First-principles data

Q: What does PBEsol give for InZnIrBa (R3m) (remark: without LO-TO splitting)?
A: The ω_max(Γ) is 197 1/cm.

Task: estimate the HISS result for PdTa (Pmma).
Answer: lowest zone-center optical phonon frequency (negative if imaginary) -39.36 1/cm

Task: estimate the HSE06 result for CoFeB2 (Imm2) (cell parameters taken from FeRuB2) (remark: doubtful).
Answer: lowest zone-center optical phonon frequency (negative if imaginary) 200.4 1/cm

Task: estimate the PET-MAD-S 1.6 (machine-learned potential) result for Ga2InP3 (Pmm2).
Answer: direction-averaged lattice contribution to the thermal conductivity at 300 K 38.68 W m-1 K-1 and average lattice thermal conductivity of the isotopically pure crystal at 300 K 39.93 W m-1 K-1

Q: What does HSE06 give for Al3BN3Sb (P3m1)?
A: The calculated band gap is 0.00 eV.

Q: What does PBEsol give for AuPtAg10 (Fmmm) (+1.5% (100) biaxial strain)?
A: The cell volume per atom is 16.7 Å3/atom.

Q: What does PBEsol+SOC give for Zn2SiGePAs3 (P1)?
A: The directional harmonic mean hole mass ⟨1/mh*⟩⁻¹ is 0.143 m_e.

Q: What does r²SCAN give for ZnNbTi2 (Cmmm)?
A: The cell volume per atom is 16.4 Å3/atom.

Task: estimate the r2SCAN+D4 result for BiGaMg2O6 (R3) (-3% (10-10) biaxial strain).
Answer: calculated band gap 1.97 eV

Q: What does HSE06 give for Zn7Sb (P-6m2) (remark: without LO-TO splitting)?
A: The ω_max(Γ) is 189 1/cm.

Q: What does mBEEF give for Ag3TiS4 (P-43m) (cell parameters taken from TiAg3Se4)?
A: The density of states N(E) averaged over approximately EF ± 0.2 eV is 0.628 states/eV per atom.

Task: estimate the r2SCAN+D3(BJ)-ATM result for BiNbBaO6 (P312).
Answer: me* 0.54 m_e

Task: estimate the HISS result for ZnBeGe2As4 (I-4).
Answer: calculated band gap 1.69 eV

Task: estimate the r²SCAN result for In2Cd3ZnP2N8 (P1).
Answer: cell volume per atom 12.9 Å3/atom

Q: What does HSE06 give for Pd2In4LiSr (Immm)?
A: The compression modulus is 59 GPa.

Q: What does PBEsol give for In4SiGe3O14 (P1)?
A: The cell volume per atom is 12.6 Å3/atom.

When NbSe2 (P-6m2) is measured, the volume is 22.24 Å³/atom (diffraction).
Q: What does LDA give for 1T-NbSe2 (P-3m1)?
A: The cell volume per atom is 20.1 Å3/atom.

Task: estimate the LDA result for MnCo (Pm-3m).
Answer: net magnetization 1.99 μB per atom

Task: estimate the PBEsol result for TiZnN2 (P3m1).
Answer: cell volume per atom 10.4 Å3/atom

Q: What does PBEsol give for Ca2STe (R3m) (remark: without LO-TO splitting)?
A: The ω_max(Γ) is 269 1/cm.

Q: What does SevenNet-0 (machine-learned potential) give for AlIn4Sb3As2 (Imm2)?
A: The cell volume per atom is 32.5 Å3/atom.

Task: estimate the PET-OMAD-S (machine-learned potential) result for Ga2AlB2Sb5 (R3m).
Answer: compression modulus 63 GPa

Task: estimate the PBEsol result for Ti2Hf2CN2 (Imm2).
Answer: formation energy -1.37 eV/atom

Q: What does PET-OMat-S (machine-learned potential) give for B3N2P (I-4m2)?
A: The elastic stiffness coefficient c44 is 238.6 GPa, the Poisson's ratio νH in the Hill approximation is 0.178, the empirically estimated Vickers hardness is 31.55 GPa, the polycrystalline longitudinal sound velocity is 12.73 km/s, the speed of sound (shear waves, polycrystal) is 7.969 km/s and the elastic-constant Debye temperature TD is 1324 K.

Q: What does PET-OMAD-S (machine-learned potential) give for Si5C (P-6m2) (-3% uniaxial strain along [1-100])?
A: The cell volume per atom is 16.2 Å3/atom.

Task: estimate the rSCAN result for GaAuLaCa (F-43m) (remark: doubtful: it includes the strain energy of another functional's geometry).
Answer: formation energy -0.71 eV/atom

Task: estimate the PET-OMat-S (machine-learned potential) result for AuNbTiZr (P4mm).
Answer: cell volume per atom 18.8 Å3/atom

Q: What does SG4 give for AlSbAs2 (Cm)?
A: The density of states N(E) averaged over approximately EF ± 0.2 eV is 0.222 states/eV per atom.

When Co0.75Mn0.25 (alloy, Fm-3m) is measured, the saturation moment per atom is 0.5 μB (magnetisation).
Q: What does PBEsol give for Co3Mn (Pm-3m)?
A: The net magnetization is 0.31 μB per atom.

Q: What does MACE-MPA-0 (machine-learned potential) give for Cu2LuLaO2Te2 (P4mm)?
A: The compression modulus is 70 GPa.

Q: What does r²SCAN give for Hg2Mn2STe3 (R3m)?
A: The net magnetization is 1.24 μB per atom.

Task: estimate the r²SCAN result for CuRhTe4 (P2/m) (+0.8% uniaxial strain parallel to [100]).
Answer: density of states N(E) averaged over approximately EF ± 0.2 eV 0.292 states/eV per atom, elastic strain energy 0.216 meV/atom and tension-positive uniaxial stress 0.391 GPa